Calculated properties

InGaAlAs3 in No. 44 by GGA-PBE (remark: doubtful: the gap is so narrow that the bands may be inverted) -> hole eff. mass (directional harmonic avg.) 0.066 m_e
ordered SrHf0.5Zr0.5O3 in No. 87 by r²SCAN (remark: doubtful) -> hole eff. mass (directional harmonic avg.) 2.313 m_e
ordered In0.5Al0.5P0.5As0.5 in No. 156 by GW (G₀W₀@LDA) -> calculated direct band gap 0.861 eV
RhCo in No. 166, +2% uniaxial deformation along [1-100] by GGA-PBEsol -> magnetic moment per atom 1.06 μB/atom
alpha-silicon nitride, (0001) plane strained biaxially by -2% by GGA-PBEsol -> out-of-plane strain ε⊥ for the (0001) orientation 1.265 %
Li3Ge in Fm-3m by revPBE+D3(BJ) -> B0 41 GPa
KBiHf2O6 in No. 25, ε = +3% along [100], all other strain components zero by PET-OMat-S (machine-learned potential) -> strain energy per atom 9.181 meV per atom, axial stress under uniaxial loading (tensile positive) 6.510 GPa
HfZr7N8 in I4/mmm by GGA-PBE -> density of states within about 0.4 eV of the Fermi energy 0.324 states/eV per atom
TaRuCoAl in No. 99, at a pressure of 2 GPa by GGA-PBEsol -> calculated Eg 0.00 eV
InPb3 in No. 225 by GGA-PBEsol (remark: doubtful) -> Fermi-surface average of vF 9.134 10⁵ m/s
NaMnO2 in P-1 by PET-OMat-S (machine-learned potential) -> average volume per atom 11.3 Å³ per atom; vs expt.: NaMnO2 (C2/m): volume = 10.70 Å³/atom (diffraction)
tetragonal thallium indium diselenide in No. 140 by GGA-PBEsol -> average volume per atom 27.0 Å³ per atom; vs expt.: volume = 27.77 Å³/atom (diffraction)
ordered W0.5Mo0.5SSe in No. 187 by GFN1-xTB (tight binding) (remark: doubtful: it relaxed to a cell whose proportions differ from the given one's by over 8%) -> hole eff. mass (directional harmonic avg.) 1.087 m_e, isotropic shear modulus μ (Hill approximation) 33.02 GPa, E_VRH 82.66 GPa, second-order elastic constant C11 166.0 GPa, second-order elastic constant C12 30.75 GPa
YAgS2O8 in No. 38 by DFT-LDA -> average volume per atom 12.0 Å³ per atom
Ta2MoGa in No. 225 by PET-OMat-S (machine-learned potential) (remark: without LO-TO splitting) -> maximum zone-center phonon frequency (no LO-TO splitting) 203 cm⁻¹
Y2Se2HI in No. 25 by GW (G₀W₀@LDA) (remark: doubtful: the step to a band edge, which was taken from another method's bands, may not hold here) -> calculated Eg 0.85 eV
Pb3MgSe4 in R-3m by PET-MAD-S 1.6 (machine-learned potential) -> isotropic shear modulus μ (Hill approximation) 24.26 GPa, E_VRH 62.88 GPa, second-order elastic constant C11 77.05 GPa, second-order elastic constant C12 34.20 GPa, second-order elastic constant C13 40.17 GPa, second-order elastic constant C33 80.54 GPa
NaInBr4 in No. 156, -1.5% uniaxial deformation along [11-20] by optB88-vdW (remark: without LO-TO splitting) -> maximum zone-center phonon frequency (no LO-TO splitting) 174 cm⁻¹
hexagonal lithium zinc antimonide in No. 186 by PBE+D3 (remark: doubtful: it includes the strain energy of another functional's geometry) -> heat of formation -0.40 eV atom⁻¹
ordered Cd0.5Zn0.5O in No. 156, (10-10) plane strained biaxially by +1.5% by GGA-PBEsol -> strain energy per atom 2.692 meV per atom, average of the two in-plane principal stresses (tension taken as positive) 2.185 GPa
Li2GeTeO6 in No. 146 by revTPSS (remark: doubtful: it includes the strain energy of another functional's geometry) -> heat of formation -1.60 eV atom⁻¹
CdI2-type FeBr2 in P-3m1 by r2SCAN+rVV10 -> calculated density 4.875 g/cc, mean distance to the closest neighbouring atom 2.604 Å, lattice constant a 3.701 Å, cell length c 6.192 Å, avg. NN distance at the Br site (3 neighbors) 2.604 Å; vs expt.: density = 4.64 g/cm³ (298 K), a = 3.748 Å (C6)
Ga2S2Te in No. 139 by GGA-PBEsol (remark: doubtful) -> calculated density 5.737 g/cc
HfPtS2Te2, two-dimensional (2D) nanosheet, εyy = +3%, other strain components zero, y in-plane and ⊥ shortest lattice vector by GGA-PBEsol -> mean distance to the closest neighbouring atom 2.522 Å, thickness t measured between outermost atomic centres 3.218 Å, maximum first-shell bond length around tellurium 2.877 Å